compound & space group & system & method & result & experiment \\
\hline
hexagonal diamond Si & #194 & +3% biaxial strain in the (10-10) plane & PBEsol & bulk elastic modulus 75 GPa & unstrained Si (Fd-3m): bulk modulus 97.9 GPa (diamond anvil XRD) \\
InBN$_2$ & #115 & - & PBEsol & lowest zone-center optical phonon frequency (negative if imaginary) 243.6 cm⁻¹ & - \\
RbYS$_2$ & #166 & +1.6% biaxial strain in the (0001) plane, other dimensions held & HSE06@PBE & calculated energy gap 3.4 eV & RbYS2 (R-3m): band gap 4.04 eV (doped, band edge in photoluminescence excitation) \\
HfZrCO & #123 & - & SevenNet-0 (machine-learned potential) & elastic constant C$_{44}$ 85.30 GPa; Poisson's ratio (Hill) 0.324; isotropic aggregate V$_P$ 6.400 km/s; aggregate shear-wave velocity V$_S$ 3.263 km/s; Debye temperature derived from elastic moduli 471.0 K & - \\
rhombohedral CuScO$_2$ & - & - & r2SCAN & cell volume per atom 13 Å^3/atom & volume 12.75 Å³/atom (diffraction) \\
chalcopyrite CuInSe$_2$ & #122 & - & PBEsol & bulk elastic modulus 63 GPa & bulk modulus 62 GPa (chalcopyrite) \\
Ca$_2$NH & #166 & - & LDA & enthalpy of formation -1.1 eV/atom & - \\
MgZnO2 & R3m & -0.75% biaxial strain in the (0001) plane & PBE+D3 & cell volume per atom 12 Å^3/atom & - \\
alpha-Sc & - & - & PBE & DOS near E$_F$ (about ±0.2 eV) 2.023 states/eV per atom; avg. Fermi velocity v$_F$ 2.257 10⁵ m/s & - \\
rock salt ZnO & #225 & - & WC & calculated direct band gap 2.556 eV & ZnO (P63mc): band gap 3.2 eV (bulk) \\
2H-SnS2 & P-3m1 & -1% biaxial strain in the (0001) plane & PBE+D3 & directional harmonic mean hole mass ⟨1/m$_h$*⟩⁻¹ 0.782 m0; E(ε) − E(0) 2.100 meV atom⁻¹; average in-plane stress (tensile positive) -1.464 GPa & - \\
Ge-I & - & at 1 GPa & PBEsol & isotropic aggregate V$_P$ 5.080 km/s; aggregate shear-wave velocity V$_S$ 3.032 km/s; Debye temperature derived from elastic moduli 354.0 K & Ge (Fd-3m) at ambient pressure: Debye temperature 373 K (compiled low-temperature limit); Ge (cubic, Fd-3m) at ambient pressure: longitudinal speed of sound 5.295 km/s (0 K), transverse speed of sound 3.207 km/s (0 K) \\
vacancy-ordered double perovskite Cs2SnCl6 & Fm-3m & - & r2SCAN & calculated energy gap 3.2 eV & optical gap 4.89 eV (powder, diffuse reflectance) \\
Ca2As & I4/mmm & - & PET-OMAD-S (machine-learned potential) & cell volume per atom 26 Å^3/atom & - \\
ZnCSe3 & R-3c & - & mBJ & calculated energy gap 0.7 eV & - \\
B2 AuZn & Pm-3m & -0.5% uniaxial strain along [111] & PBEsol & DOS near E$_F$ (about ±0.2 eV) 0.233 states/eV per atom; avg. Fermi velocity v$_F$ 15.21 10⁵ m/s; intraband plasma frequency ω$_p$ (isotropic average) 9.506 eV; ω$_p$ (basal plane) 9.484 eV; unscreened plasma frequency along c 9.551 eV; ⟨ρλ⟩ (orientational average) 8.095 10⁻¹⁶ Ω m² & - \\